Calculated properties

According to PBEsol, ScCu2InO4 [P-3m1] (+2% biaxial strain in the (0001) plane, other dimensions held) has a lowest optical phonon at the zone centre (negative if imaginary) of 47.61 cm⁻¹.

At the PBE+U level, GdPtTl [Pnma, no. 62] shows a formation energy of -0.71 eV per atom.

According to LDA, Zr3TiN2 [Imma, no. 74] (chemically ordered, Imm2) has a volume of 14.6 Å³ per atom.

At the PBE0 level, CdZnS2 [P-4m2, no. 115] (lattice parameters set to CdZnSe2 values) shows a calculated smallest direct gap of 2.855 eV.

According to LDA, CoAg3 [P-6m2, no. 187] has a density of states within about 0.2 eV of the Fermi level of 0.893 states/eV per atom, a mean Fermi velocity of 3.788 10⁵ m/s, a spin polarisation near the Fermi level of -65.42 % and a largest spin moment on one atom of 1.759 μB.

At the PBE level, Al4P3As [R3m, no. 160] (-3% strain applied along the [1-100] axis) shows a lattice constant a of 3.855 Å, a lattice constant c of 38.72 Å, a density of 2.703 g/cm³, a mean distance to the nearest neighbour of 2.377 Å, a shortest distance from P to its first shell of neighbours of 2.370 Å and a longest distance from P to its first shell of neighbours of 2.392 Å.

At the PET-OMAD-S (machine-learned potential) level, LaIn2N3 [P-3m1] shows an elastic constant C44 of 75.59 GPa, a Poisson's ratio (Hill average) of 0.233, a longitudinal speed of sound in a polycrystal of 5.898 km/s, a transverse speed of sound in a polycrystal of 3.480 km/s and an elastic Debye temperature of 474.0 K.

At the LDA level, AlVAs2I2 [Amm2, no. 38] (-1.5% strain applied along the [100] axis) shows a magnetic moment of 0.00 μB per atom.

According to LDA, CdCuGe2O6 [R3, no. 146] has a density of states within about 0.2 eV of the Fermi level of 0.359 states/eV per atom, a spin polarisation near the Fermi level of -97.01 % and a largest spin moment on one atom of 0.585 μB.

At the rSCAN level, Ir2PtNiSi4 [Pm] (-3% biaxial strain in the (100) plane, other dimensions held) shows a density of states within about 0.2 eV of the Fermi level of 0.229 states/eV per atom.

At the PBE level, GeSnO3 [Pm-3m, no. 221] (remark: without LO-TO splitting) shows a highest zone-center phonon of 696 cm⁻¹.

According to PBEsol, D024 HfPt3 [P63/mmc, no. 194] has a volume of 15.8 Å³ per atom. When HfPt3 (P63/mmc) is measured, the volume is 15.83 Å³/atom (diffraction).

According to PET-OMat-S+D3(BJ) (machine-learned potential), C3Si3N8 [R3, no. 146] has a shear modulus (Hill average) of 124.8 GPa, a Young's modulus (Hill average) of 315.9 GPa, an elastic constant C11 of 511.6 GPa, an elastic constant C12 of 157.8 GPa, an elastic constant C13 of 149.9 GPa and an elastic constant C33 of 233.3 GPa.

At the PBE level, FeMn2CGa [P4/mmm, no. 123] (remark: doubtful) shows a magnetic moment of 0.81 μB per atom.

According to PBE, Ruddlesden-Popper Sr2SnO4 [I4/mmm] has a calculated band gap of 2.91 eV. Experimentally, Sr2SnO4 (Cmce) has an optical gap of 4.6 eV (roughly, at an unstated temperature, by optical absorption).

At the LDA level, AgSi2 [I4/mcm, no. 140] shows a density of states within about 0.2 eV of the Fermi level of 0.418 states/eV per atom.

At the MS2 level, Fe2Ga [Cmmm, no. 65] (under 12 GPa) shows a density of states within about 0.4 eV of the Fermi level of 0.547 states/eV per atom and a largest spin moment on one atom of 2.063 μB.

According to SCAN, cubic perovskite CaVO3 (remark: doubtful) has a spin polarisation near the Fermi level of 72.97 % and a largest spin moment on one atom of 0.943 μB.

According to MACE-MPA-0 (machine-learned potential), Fe2IrNi5 [I4/mmm, no. 139] (under 8 GPa) has a volume of 11.4 Å³ per atom.

At the PBE level, PtPdSi [P3m1, no. 156] (+3% shear deformation between [1-100] and [0001]) shows a density of states within about 0.2 eV of the Fermi level of 0.284 states/eV per atom, an energy relative to the unstrained cell of 3.576 meV/atom and a shear stress of 2.463 GPa.

According to rigid-ion Morse (force field), Mg2GeSnO6 [R3, no. 146] has a shear modulus (Hill average) of 78.97 GPa, a Young's modulus (Hill average) of 204.3 GPa, an elastic constant C11 of 328.5 GPa, an elastic constant C12 of 130.3 GPa, an elastic constant C13 of 85.15 GPa and an elastic constant C33 of 251.3 GPa.

According to r²SCAN, L12 Pt3Al has a calculated band gap of 0.00 eV.

According to r²SCAN, Sr3Zr2RuO9 [P4/mmm, no. 123] has a volume of 13.6 Å³ per atom.

At the GFN1-xTB (tight binding) level, WMo3S6Se2 [Cm, no. 8] (under 1.5 GPa) (remark: doubtful: it relaxed to a cell whose proportions differ from the given one's by over 8%) shows a volume of 17.5 Å³ per atom.

At the PBE level, Mg3Hg2ZnS6 [P3m1] (remark: without LO-TO splitting) shows a highest zone-center phonon of 384 cm⁻¹.

At the SevenNet-0 (machine-learned potential) level, NiBi2 [C2/m] (-0.8% biaxial strain in the (001) plane) shows a volume of 23.8 Å³ per atom.

At the PBE level, an atomically thin sheet of Mo2SSe3 (remark: doubtful) shows an electron affinity of 4.12 eV.

According to PBEsol, HfTiSi2 [Pmm2, no. 25] has a volume of 16.1 Å³ per atom.

At the SevenNet-0 (machine-learned potential) level, Co3PtSiGe [Pm, no. 6] shows a lowest optical phonon at the zone centre (negative if imaginary) of 44.79 cm⁻¹.

At the PBE level, GeSi2N4 [P21/m, no. 11] (+0.5% strain applied along the [001] axis) shows a calculated band gap of 3.46 eV.

At the PBE0@PBE level, In2GeSiO7 [Cm, no. 8] (+2.4% biaxial strain parallel to (010)) shows a calculated smallest direct gap of 4.549 eV.

According to PBEsol, 4H-SiC (uniaxially strained by +3% along [0001], zero transverse strain) has an electron effective mass of 0.34 electron masses. Measurements on unstrained SiC (4H, P63mc) find an electron mass of 0.4 m_e (per valley with 3 valleys, used for Richardson constant on (0001)).